DFT results

* MgZnO2 [I-42d]: MACE-MPA-0 (machine-learned potential) mean atomic volume 12.3 Å³/atom
* Hf2ZnN [R-3m], +1.2% biaxial strain in the (0001) plane: PET-OMat-S (machine-learned potential) mean atomic volume 15.9 Å³/atom
* Rb2ZnCl4 (rubidium zinc chloride) [I4/mmm]: BEEF-vdW mean atomic volume 30.3 Å³/atom [experiment: Rb2ZnCl4 (Pnma): volume = 30.21 Å³/atom (diffraction)]
* Li2Sr2BrCl5 [P1]: AM05 mean atomic volume 25.0 Å³/atom
* CsC2O2 [C2/m], uniaxial strain ε = +2.4% along [010]: MS1 (remark: doubtful: it relaxed to a cell whose proportions differ from the given one's by over 8%) mean atomic volume 20.1 Å³/atom
* GaAlN2 [P4/mmm], uniaxial strain ε = +3% along [100]: PBEsol mean atomic volume 9.0 Å³/atom
* TaPt2 [Immm]: HSE06 mean atomic volume 15.7 Å³/atom [experiment: TaPt2 (Cmcm): volume = 15.90 Å³/atom (diffraction)]
* Pb3Sn3S2Se4 [P-3m1], +2.25% uniaxial strain along [1-100]: PBEsol mean atomic volume 26.6 Å³/atom
* CsRbAu2Br2F4 [Cm]: r²SCAN (remark: doubtful: it relaxed to a cell whose proportions differ from the given one's by over 8%) mean atomic volume 27.3 Å³/atom
* C2F4 (perfluoroethylene) [P2_1/c], under an applied pressure of 4 GPa: vdW-DF3-opt1 mean atomic volume 10.1 Å³/atom
* Sr2Cu2MgO2Se2 [I4/mmm]: PBEsol mean atomic volume 16.3 Å³/atom
* Sr2Pb4Te5S [C2/m]: r²SCAN mean atomic volume 34.4 Å³/atom
* As3AlN3Sb [Cm]: r2SCAN-L mean atomic volume 17.2 Å³/atom
* alpha-Al4SiC4, uniaxial strain ε = +2% along [1-100]: AM05 mean atomic volume 11.3 Å³/atom [experiment: unstrained Al4SiC4 (P63mc): volume = 11.20 Å³/atom (298 K, diffraction)]
* Y2ZrC3 [C2/m]: r²SCAN mean atomic volume 15.2 Å³/atom
* InSnSb [P3m1], uniaxial strain ε = +0.75% along [0001]: HSEsol+SOC mean atomic volume 28.3 Å³/atom
* Ga2AlAs3 [Cmc21]: PBEsol mean atomic volume 22.7 Å³/atom
* Ga3AlNAs3 [P3m1]: PBEsol mean atomic volume 19.8 Å³/atom
* PdPtH6 [R-3], (10-10)-plane biaxial strain: +1.6%: r²SCAN mean atomic volume 8.7 Å³/atom
* Hg3Se2Te [Pmm2]: PET-OMat-S (machine-learned potential) mean atomic volume 32.8 Å³/atom
* Ga2AlSb3 [I-4m2]: OFR2 mean atomic volume 28.6 Å³/atom
* TiNbGeC [P6_3mc]: SG4 mean atomic volume 13.5 Å³/atom
* ZnGePAs [Cc]: HSEsol+SOC mean atomic volume 20.8 Å³/atom
* AlZr3 [P-6m2]: PBEsol mean atomic volume 21.2 Å³/atom [experiment: AlZr3 (Pm-3m): volume = 21.18 Å³/atom (diffraction)]
* Y2N [R-3m]: HSE06 mean atomic volume 20.8 Å³/atom
* KLi2F3 [Immm]: PBEsol mean atomic volume 11.4 Å³/atom
* RbLiHgF6 [P312]: LDA+U mean atomic volume 15.9 Å³/atom
* Cd4AsPAt2 [I-4]: PBEsol mean atomic volume 33.0 Å³/atom
* In2PAs [P3m1], -2.4% biaxial strain in the (0001) plane: PBEsol mean atomic volume 25.8 Å³/atom
* orthorhombic zinc germanium dinitride [Pna2_1], (001)-plane biaxial strain: +1.5%: r²SCAN mean atomic volume 11.6 Å³/atom [experiment: unstrained ZnGeN2 (Pna21): volume = 11.40 Å³/atom (diffraction)]
* ScGaAlN3 [P3m1], uniaxial strain ε = -1% along [1-100]: PBEsol mean atomic volume 9.6 Å³/atom
* ZrNbTiN3 [P-3m1]: r2SCAN+rVV10 mean atomic volume 10.8 Å³/atom